First-principles data

monoclinic Ge1 S4 Sc2 (C2/m) | hybrid DFT (HSE06) | average volume per atom 22 Å³/atom
tetragonal Ce1 Ge3 Ir1 (I4mm) | DFT (r2SCAN) (remark: doubtful: it includes the strain energy of another functional's geometry) | formation energy per atom -0.7 eV/atom
orthorhombic SrTiO$_{3}$ (strontium titanium oxide) (Amm2), lattice fixed to that of BaTiO$_{3}$ | DFT (PBEsol) | effective mass of electrons 0.79 m₀ [experiment: SrTiO3 (Pm-3m): electron mass = 1.5 mₑ (a cyclotron mass, at a low temperature, by quantum oscillations, on electron-doped single crystals)]
Mg4ZnCdO6 (C2), +2% uniaxial strain along [010], other dimensions held | hybrid DFT (HSE06) | theoretical direct band gap 3.905 eV | hole effective mass m$_{h}$* harmonically averaged over directions 0.900 m₀ | strain energy per atom 3.525 meV per atom | uniaxial stress (+ tensile, − compressive) 5.809 GPa